Calculated properties

At the PET-OMat-S (machine-learned potential) level, In4AlSbAs4 in P1 shows a G_Hill of 26.21 GPa, a modulus of elasticity (Hill average) of 66.60 GPa, a highest Γ-point phonon frequency of the simulation cell of 317.2 cm⁻¹ and an In₄AlSb₅–In₄AlAs₅ mixing energy (I-4 endmembers as reference) of 7.725 meV atom⁻¹.
According to GGA-PBE, BN in F-43m has a G_Hill of 381.7 GPa, a modulus of elasticity (Hill average) of 854.2 GPa, an elastic tensor component C11 of 779.7 GPa, an elastic tensor component C12 of 170.5 GPa, an elastic tensor component C44 of 443.9 GPa and a Hill-averaged Poisson ratio of 0.119. Measurements on it find a shear modulus of 409 GPa (cubic, isotropic average), a Young's modulus of 850 GPa (cubic, ceramic, 298 K), a C11 of 820 GPa (cubic, 298 K), a C12 of 190 GPa (cubic, 298 K), a C44 of 480 GPa and a Poisson's ratio of 0.121 (cubic, 298 K, isotropic aggregate average from single-crystal elastic constants).